Computed values

compound; space group; case; observed; theory; remark; result
InGaSe3; R3c, no. 161; -; -; revPBE; -; heat of formation -0.45 eV/atom
CdZnGa4O8; F-43m, no. 216; -; -; PBEsol; -; heat of formation -1.78 eV/atom
Cs3AgO; P63/mmc, no. 194; -3% (10-10) biaxial strain; -; HSE06@PBE; -; calculated band-gap energy 2.46 eV
LaCo5; Cccm, no. 66; -3.6% axial strain along [010] at fixed cross-section; -; LDA; -; calculated band-gap energy 0.00 eV
Li2TaNbO6; P4/mmm; -; -; PBE; -; V/N 12.4 Å3/atom
In2Hf2O7; C2/m, no. 12; applied [010]–[100] shear of +1.5%; -; PBE; doubtful: the cell may not be fully relaxed; calculated direct band gap 2.590 eV
HfV4S5Se5; P3m1, no. 156; pressure: 4 GPa; -; rSCAN; -; net magnetization 0.27 μB per atom
ferroelectric orthorhombic ZrO2; -; -; -; PBE; doubtful; effective mass of electrons 2.18 m₀
ScAlO3; R3c, no. 161; -; -; r2SCAN; doubtful; effective mass of electrons 2.72 m₀
ordered CoGe0.4Si0.6; P4/mmm, no. 123; -; -; SevenNet-0 (machine-learned potential); -; V/N 11.5 Å3/atom
GeSc2Se2Te2; I-4m2, no. 119; -1.2% (001) biaxial strain; -; LDA; doubtful: the gap is so narrow that the bands may be crossed or inverted; calculated direct band gap 0.206 eV
Sc3InAl4N8; R-3m, no. 166; -; -; PBE; -; hole eff. mass (directional harmonic avg.) 0.496 m₀
RbKMg2F6; Fm-3m; -; -; PBE; doubtful; hole eff. mass (directional harmonic avg.) 2.655 m₀
C40 CrSi2; P6222; at 4.5 GPa; CrSi2 (P6422) at ambient pressure: volume = 12.02 Å³/atom (diffraction); PBEsol; -; V/N 11.4 Å3/atom
LiAlNCl; R3m, no. 160; -; -; LDA; -; V/N 11.7 Å3/atom
Mg4CdS5; R3m; on the lattice of Mg4CdSe5; -; PBE; -; effective mass of electrons 0.23 m₀